Task: estimate the DD-r2SCANH with spin-orbit coupling result for cubic Ca3AsBr3 in Pm-3m.
Answer: minimum direct energy gap less the fundamental gap with the dielectric-dependent hybrid DD-r²SCANH 0.00 eV

Q: What does DFT (r2SCAN) give for triclinic ScCrSe2S in P-1?
A: The magnetization M is 0.60 μB per atom.

Task: estimate the DFT (r2SCAN) result for LiMg2B4 in Immm.
Answer: mass per unit volume 2.15 g/cm³, cohesive energy (E_coh) 4.28 eV atom⁻¹ and DOS at the Fermi level 0.244 per eV per atom

Task: estimate the DFT (r2SCAN) result for orthorhombic CsHgScSe3 in Cmcm.
Answer: theoretical direct band gap 1.76 eV

Q: What does DFT (PBE) give for monoclinic BaYInTe3 in C2/m?
A: The ΔHf is -1.24 eV atom⁻¹.

Task: estimate the r2SCAN+rVV10 result for rhombohedral HgGa3 in R-3m.
Answer: magnetization M 0.00 μB per atom

Q: What does r2SCAN+rVV10 give for monoclinic Rb2AuNbS4 in P21/m?
A: The mass per unit volume is 4.22 g/cm³, the energy relative to competing phases is 3 meV atom⁻¹ and the cohesive energy (E_coh) is 4.22 eV atom⁻¹.

Task: estimate the linear response in PBEsol result for half-Heusler MgNiSb.
Answer: electron-phonon mass enhancement parameter λ 0.26

Task: estimate the DFT (r2SCAN) result for cubic NaBiF6 in Fm-3m.
Answer: average volume per atom 19.4 Å^3/atom
Experiment gives NaBiF6 (R-3) a volume of 16.36 Å³/atom (diffraction).

Task: estimate the DFT (r2SCAN) result for cubic LiPd2In in Fm-3m.
Answer: magnetization M 0.00 μB per atom

Task: estimate the DFT (r2SCAN) result for rhombohedral LiLuO2 in R-3m.
Answer: optical permittivity ε_opt 3.69, wavenumber of the softest optical phonon 83 cm-1, max. Gamma-point phonon frequency (incl. LO/TO splitting) 584 cm-1 and frequency ω for in-phase motion of lithium and its periodic copies 277 cm-1

Q: What does DFT (r2SCAN) give for LuScNi2B8 in Amm2?
A: The K0 is 216 GPa.